Computed values

wurtzite BrLi
functional: WC
calculated Eg (direct): 4.841 eV
measured: BrLi (Fm-3m): optical gap = 7.2 eV (lowest absorption peak)

BiO7TaY2 (Imma)
functional: HSE
calculated Eg (direct): 3.201 eV

CMoSiV (P3m1)
functional: GGA-PBEsol
density: 6.636 g/cm³
mean nearest-neighbour distance: 2.224 angstrom
a-axis lattice constant: 2.857 angstrom
c-axis length: 6.621 angstrom
average of the 3 shortest interatomic distances from the V site: 2.099 angstrom

Co2GeNi2Si (P3m1)
functional: PET-OMat-S (machine-learned potential)
C44: 45.38 GPa
ν (Hill average): 0.395
vL (polycrystal): 5.583 km s⁻¹
polycrystalline transverse sound velocity: 2.322 km s⁻¹
Debye temperature (elastic): 349.4 K

Au2In (P6_3/mmc), 5 GPa
functional: GGA-PBE
V/N: 19 Å^3/atom

trigonal Te (P3_221)
functional: GGA-PBE
lowest Γ-point phonon frequency excluding acoustic modes (imaginary reported as negative): 82.18 1/cm

Ga2Pt (P4/mmm)
functional: GGA-PBE
density: 10.50 g/cm³
mean nearest-neighbour distance: 2.551 angstrom
a-axis lattice constant: 3.076 angstrom
c-axis length: 5.593 angstrom
average of the 12 shortest interatomic distances from the Pt site: 2.806 angstrom

ordered RuGe0.5Si0.5 (P2_1)
functional: MACE-MPA-0 (machine-learned potential)
remark: without LO-TO splitting
maximum zone-center phonon frequency (no LO-TO splitting): 409 1/cm

B2PbS7Sc2 (R32)
functional: vdW-DF-cx
remark: doubtful: it includes the strain energy of another functional's geometry
enthalpy of formation: -0.9 eV atom⁻¹

Al3Co (P4/mmm), (001) biaxial strain, ε = +2.4%
functional: PET-OMat-S (machine-learned potential)
remark: without LO-TO splitting
maximum zone-center phonon frequency (no LO-TO splitting): 290 1/cm

ordered CdSe0.5Te0.5 (R3m), (0001) biaxial strain, ε = -2.4%
functional: GGA-PBEsol
lattice strain perpendicular to the (0001) planes: 2.139 %

BCo (Pnma), -2.25% biaxial strain in (001), no Poisson relaxation
functional: rev-vdW-DF2
remark: doubtful
density of electronic states g(E) within roughly 0.2 eV on either side of the Fermi level: 0.138 states/eV per atom

HfNi6Ta (P-6m2), (11-20) biaxial strain, ε = +2%
functional: PW91
density of electronic states g(E) within roughly 0.2 eV on either side of the Fermi level: 0.464 states/eV per atom

NaS2V (P-3m1)
functional: AM05
magnetic moment: 0.5 μ_B/atom

wurtzite GaN (P6_3mc)
functional: DFT-LDA
enthalpy of formation: -0.8 eV atom⁻¹
measured: formation enthalpy = -160 kJ/mol

Ag3Sn2Zn3 (Pmm2)
functional: r²SCAN
enthalpy of formation: 0.1 eV atom⁻¹